DFT results

Compound & Space group & System & Functional & Remark & Result & measured \\
\hline
Nb$_3$In & P4/mmm & - & WC & doubtful & density of states within about 0.2 eV of the Fermi level 0.658 states/eV per atom; mean Fermi velocity 2.991 10⁵ m/s & - \\
K$_3$F$_2$Cl & Immm & - & r²SCAN & - & highest zone-centre vibration of the computed cell 244.3 cm⁻¹ & - \\
BeZn$_3$S$_4$ & R3m & - & ωB97X & doubtful: differences from other cells or methods may come from unequal k-meshes, smearings or other settings & calculated smallest direct gap 9.074 eV & - \\
Sc$_2$RuIn & P4/mmm & at 3 gigapascals & GGA-PBEsol & - & density of states within about 0.2 eV of the Fermi level 0.361 states/eV per atom; mean Fermi velocity 5.409 10⁵ m/s & - \\
Cd5ZnSSe5 & R3 & - & GGA-PBEsol & - & volume 26.5 Å³ per atom & - \\
HfTiSn$_2$C$_4$ & P3m1 & - & HSE & - & calculated band gap 1.79 eV & - \\
Sr$_2$SnI$_6$ & C2/m & under biaxial strain of -1.5% in the (001) plane & LDA & - & volume 39.7 Å³ per atom & - \\
RuCo$_3$Ni$_2$ & P3m1 & - & LAK & - & net magnetic moment 1.30 μB per atom & - \\
MgCO$_3$ (magnesium carbonate) & P321 & - & HSE & - & calculated band gap 6.93 eV & - \\
PtNi2Si4 & R-3m & at 3 GPa & HSE & - & volume 13.3 Å³ per atom & - \\
Pb$_3$GeSe$_8$ & P2/m & - & rVV10 & - & density of states within about 0.4 eV of the Fermi level 0.581 states/eV per atom; highest zone-centre vibration of the computed cell 146.9 cm⁻¹ & - \\
ZrPd$_3$Au$_2$ & Cmmm & under biaxial strain of +2% in the (001) plane & r²SCAN & - & volume 16.8 Å³ per atom & - \\
Se (selenium) & P3$_1$21 & [11$\bar{2}$0]–[0001] shear strain: +0.75% & vdW-DF2 & - & energy relative to the unstrained cell 0.095 meV/atom; shear stress 0.130 GPa & - \\
wurtzite beryllium selenide & - & under biaxial strain of +3% in the (11$\bar{2}$0) plane & HSE & - & calculated smallest direct gap 4.631 eV & unstrained BeSe (zincblende, F-43m): smallest direct gap = 5.5 eV (direct gap at zone centre) \\
TiNbGaAl & Pmmm & under biaxial strain of +2% in the (100) plane & HSE & - & volume 16.1 Å³ per atom & - \\
antiperovskite Ca3SnO & Pm-3m & - & GGA-PBEsol & - & volume 21.8 Å³ per atom & volume = 22.59 Å³/atom (diffraction) \\